First-principles data

| formula | symmetry | case | theory | remark | result | measured |
|---|---|---|---|---|---|---|
| YSn3 (111) | Pm-3m | 5.3 Å thick layer | DFT-PBE | - | calculated band gap 0.0 eV | - |
| pyrite-type SnO2 | Pa-3 | - | DFT (LDA) | - | longitudinal speed of sound in a polycrystal 6.914 km/s; transverse speed of sound in a polycrystal 3.888 km/s; elastic Debye temperature 583.2 K | SnO2 (P42/mnm): longitudinal speed of sound = 6.91 km/s (polycrystal, ultrasonic); SnO2 (cassiterite, P42/mnm): transverse speed of sound = 3.4 km/s; SnO2 (rutile, P42/mnm): Debye temperature = 563 K |
| CdSnSb2 | P3m1 | - | PET-OMat-S (machine-learned potential) | - | energy of formation 0.0 eV per atom | - |
| CaTlScN2 (11-20) | R3m | 6.8 Å thick layer | DFT-PBE | doubtful: it includes the strain energy of another functional's geometry | surface energy 1.2 J/m² | - |
| LiMgAs (100) | P4/nmm | 5.9 Å thick layer | PBE+D3(BJ) | doubtful: it includes the strain energy of another functional's geometry | surface energy 1.2 J/m² | - |
| CoAu | P4/mmm | - | DFT-PBE | - | volume 15 Å³ per atom | - |
| rock-salt MgSe (001) | Fm-3m | 10.9 Å thick layer | HSE06@PBE | - | ionization potential 5.9 eV | - |
| Ti2MoAl (110) | Fm-3m | 11.1 Å thick layer | DFT-PBE | doubtful: it includes the strain energy of another functional's geometry | surface energy 2.1 J/m² | - |
| ordered Mg0.5Zn0.5Te | P-4m2 | - | DFT-PBEsol | - | lattice constant a 4.398 Å; lattice constant c 6.328 Å | - |
| Al6WO12 | R-3 | - | MACE-MPA-0+D3(BJ) (machine-learned potential) | - | volume 9 Å³ per atom | - |
| FePCl (100) | Pmn21 | 6.6 Å thick layer | DFT-PBE | doubtful | surface energy 0.9 J/m² | - |
| rutile VO2 (001) | P42/mnm | 7.1 Å thick layer | DFT-PBE | - | surface energy 1.2 J/m² | - |
| NbW2Si6 | C2/m | - | PET-OMAD-S (machine-learned potential) | without LO-TO splitting | top optical phonon 391 cm⁻¹ | - |
| NiAs-type RhBi (10-10) | - | 14.5 Å thick layer | SevenNet-l3i5 (machine-learned potential) | - | surface energy 0.7 J/m² | - |
| lautite (CuAsS) | - | phosphorus at the sulfur position, site fraction 1/8 | DFT-PBE | - | density of states within about 0.4 eV of the Fermi level 0.166 states/eV per atom | - |
| HfZrO4 | I-4m2 | - | DFT-PBEsol | - | energy of formation -3.6 eV per atom | - |
| In2WO6 (001) | P42/mnm | 9.6 Å thick layer | WC | - | ionization potential 4.8 eV | - |
| MgO | P4/mmm | - | DFT (LDA) | - | highest zone-centre vibration of the computed cell 672.6 cm⁻¹ | - |
| WPtNi (010) | Imm2 | 3.8 Å thick layer | DFT-PBE | - | calculated band gap 0.0 eV | - |
| TiCu (11-20) | P-6m2 | 4.1 Å thick layer | DFT-PBE | - | surface energy 1.5 J/m² | - |
| ordered Zr0.25Ti0.75O2 | C222 | hafnium at the titanium position (site 1 of 2), site fraction 1/9 | PET-OMat-S (machine-learned potential) | - | substitution energy -1.5 eV | - |
| half-Heusler TiPtGe (110) | F-43m | 12.5 Å thick layer | rSCAN | - | ionization potential 4.5 eV | - |
| B2AsSb | R3m | silicon at the antimony position, site fraction 1/7 | revPBE+D3(BJ) | - | substitution energy -0.8 eV | - |
| TlAlPAs (010) | Pm | 14.6 Å thick layer | DFT-PBE | - | ionization potential 5.1 eV | - |
| Ag2Al3 | P-3m1 | - | DFT-PBEsol | - | density of states within about 0.4 eV of the Fermi level 0.301 states/eV per atom | - |
| Na2LiN3O6 | Cm | neutral N vacancy (2-fold site), 24-atom cell | RPBE | - | net spin moment of the cell 1 μB; largest spin moment on one atom 0.509 μB | - |
| NiAs-type VP | - | - | PET-OMAD-S (machine-learned potential) | - | energy of formation -0.9 eV per atom | formation enthalpy = -1.322 eV/atom (298 K) |
| In2AlGaSb4 | Pm | - | DFT (LDA) | doubtful | elastic Debye temperature 226.2 K | - |
| Ga2AlPAs2 | P3m1 | (11-20) surface, 8.0 Å film | HSE06@PBE | - | calculated band gap 1.8 eV | - |
| ordered W0.5Mo0.5Te2 | P21/m | - | rVV10 | - | lattice constant a 6.389 Å; lattice constant b 3.558 Å; lattice constant c 14.25 Å | - |
| NiSi | - | (001)-oriented slab, ≈11 Å thick, Ni → Co substitution at the outermost Ni sites | DFT-PBEsol | - | density of states within about 0.2 eV of the Fermi level 0.364 states/eV per atom | - |
| Zn3Al2S6 | R3 | - | DFT-r2SCAN | - | lattice constant a 6.554 Å; lattice constant c 18.35 Å | - |